HfPdNiAl in P-6m2, no. 187 by PBEsol => volume per atom 15.3 A^3/atom
HfTa2NiSi4 in Pmm2, no. 25, 3 GPa by r2SCAN => volume per atom 14.8 A^3/atom
Sb3Se4 in P6_3/m, no. 176 by PBEsol => volume per atom 26.8 A^3/atom
MgTiCl6 in R-3, no. 148 by WC => volume per atom 21.8 A^3/atom
Ge7Si6C in R3m, at 12 GPa by MACE-MPA-0 (machine-learned potential) => volume per atom 18.3 A^3/atom
cubic perovskite BaNbO3 in Pm-3m by WC => volume per atom 13.6 A^3/atom; vs experiment: volume = 13.18 Å³/atom (diffraction)
Co2MnNi6 in C2/m, no. 12 by MACE-MPA-0 (machine-learned potential) => volume per atom 11.2 A^3/atom
CdZn2SeTe2 in P3m1, no. 156, -0.75% uniaxial strain parallel to [11-20] by r2SCAN => volume per atom 28.6 A^3/atom